With DFT (LDA), we obtain for ZnO (space group F-43m) (-1.6% uniaxial strain along [110]) a minimum optical phonon frequency ω_min at the Γ point (imaginary modes negative) of 399.6 cm-1. Calculations on hcp vanadium with MEAM (force field) (remark: doubtful: it relaxed to a cell whose proportions differ from the given one's by over 8%) yield a total energy with respect to the body-centered cubic phase of 66.29 meV atom⁻¹. Calculations on CdO (space group R3m) with BEEF-vdW yield a ΔEf of -1.07 eV per atom. Experimentally, CdO (monteponite, Fm-3m) has a formation enthalpy of -61.7 kcal/mol (298 K). Calculations on RhCu (space group Amm2) with SevenNet-l3i5 (machine-learned potential) yield a cell volume per atom of 13.1 Å3/atom. With DFT-r2SCAN, we obtain for Sn2GeSi7 (space group R3m, no. 160) (remark: doubtful: it includes the strain energy of another functional's geometry) a ΔEf of 0.13 eV per atom. With PET-MAD-S 1.6 (machine-learned potential), we obtain for CsHgBiF6 (space group P312, no. 149) a minimum optical phonon frequency ω_min at the Γ point (imaginary modes negative) of -26.72 cm-1. Calculations on NaSr2RbCl6 (space group R3, no. 146) with DFT-PBEsol yield an effective mass of electrons of 0.43 m0. With DFT-PBEsol, we obtain for CuPbF6 (space group R-3, no. 148) a magnetic moment per atom of 0.12 μB/atom. With DFT-PBEsol, we obtain for Ba4Si2SeS7 (space group P1) a minimum optical phonon frequency ω_min at the Γ point (imaginary modes negative) of 54.17 cm-1, a relative permittivity εr (electronic contribution, averaged over directions) of 5.216 and a long-wavelength index of refraction (isotropic average) of 2.284. Calculations on YPdHgGe2 (space group I-4m2, no. 119) with DFT-HSE06 yield a bulk modulus of 99 GPa. Calculations on bct silicon (space group I4/mmm, no. 139) (at 2 GPa) with SevenNet-0 (machine-learned potential) yield a cell volume per atom of 20.9 Å3/atom. As measured, Si (Fd-3m) at ambient pressure has a volume of 20.02 Å³/atom (298 K, diffraction). With DFT-PBEsol, we obtain for InAsS (space group P21/m, no. 11) a bulk modulus of 61 GPa. Calculations on ScTiP2 (space group P4/mmm) with DFT-r2SCAN yield a cell volume per atom of 17.0 Å3/atom. With DFT-PBEsol, we obtain for δ′-niobium mononitride (remark: without LO-TO splitting) a highest phonon wavenumber at q = 0 (without LO–TO splitting) of 662 cm-1. With DFT-r2SCAN, we obtain for InAlP2 (space group I-42d) (-3% biaxial strain in the (001) plane) a cell volume per atom of 22.2 Å3/atom. With DFT-r2SCAN, we obtain for BaCaIrAgN (space group Imma, no. 74) (+0.5% equibiaxial strain in (001)) a maximum distance from Ag to its first-shell neighbors of 3.319 Å and a strain component in the direction normal to (001) of -0.467 %. Calculations on GaSc2BP4 (space group Pm, no. 6) with DFT-r2SCAN yield a density of states N(E) averaged over approximately EF ± 0.2 eV of 0.173 states/eV per atom. Calculations on Al5PAs2Sb2 (space group R3m) with HISS yield a calculated band gap Eg of 1.48 eV. With DFT-r2SCAN, we obtain for Ge6STe5 (space group P-3m1, no. 164) (remark: without LO-TO splitting) a highest phonon wavenumber at q = 0 (without LO–TO splitting) of 200 cm-1. With rSCAN, we obtain for Sc2InN3 (space group P-3m1, no. 164) a cell volume per atom of 11.8 Å3/atom. Calculations on Ti3Cu (space group P4/mmm, no. 123) with DFT-HSE06 (remark: doubtful) yield a Fermi velocity averaged over the Fermi surface of 3.545 10⁵ m/s. Calculations on NaAgTe (space group P63/mmc, no. 194) with LAK yield a ΔEf of -0.60 eV per atom. With PET-OMAD-S (machine-learned potential), we obtain for ScTi (space group Pmma, no. 51) a cell volume per atom of 19.8 Å3/atom. Calculations on bismuth oxytelluride (Bi2O2Te) (space group I4/mmm, no. 139) with LDA (VWN) yield a density of states N(E) averaged over approximately EF ± 0.2 eV of 0.067 states/eV per atom. With mBEEF, we obtain for Ti4GaSn (space group P-6m2, no. 187) (-4.5% equibiaxial strain in (11-20)) a cell volume per atom of 15.9 Å3/atom. With DFT-r2SCAN, we obtain for CaCu4In (space group F-43m, no. 216) a bulk modulus of 96 GPa. Calculations on B2Al3P2As3 (space group R3m, no. 160) with PET-MAD-S 1.6 (machine-learned potential) (remark: without LO-TO splitting) yield a highest phonon wavenumber at q = 0 (without LO–TO splitting) of 728 cm-1. Calculations on β1-Cu3Al (space group Fm-3m) (+1.5% uniaxial strain along [111]) with DFT-r2SCAN yield a density of states N(E) averaged over approximately EF ± 0.2 eV of 0.257 states/eV per atom, a Fermi velocity averaged over the Fermi surface of 12.16 10⁵ m/s, a strain energy Es of 2.299 meV atom⁻¹ and a tension-positive uniaxial stress of 4.030 GPa. Calculations on Cu2ZnI4 (space group I-42m) with GFN1-xTB (tight binding) yield a cell volume per atom of 32.8 Å3/atom. With DFT-HSE06, we obtain for HfTiSSe3 (space group P3m1, no. 156) (at 1.5 GPa) (remark: doubtful) a calculated band gap Eg of 0.33 eV. With DFT-r2SCAN, we obtain for Rb2LiSb (space group Cmcm, no. 63) a ΔEf of -0.61 eV per atom. Calculations on WTiZrSnS8 (space group P-1, no. 2) with PET-MAD-S 1.6 (machine-learned potential) (remark: doubtful: the cell and its end members may not have kept one structure) yield an energy of mixing ΔE_mix (reference states: WTiSn2S8 and WTiZr2S8, both in space group C2/m) of 1.991 meV atom⁻¹.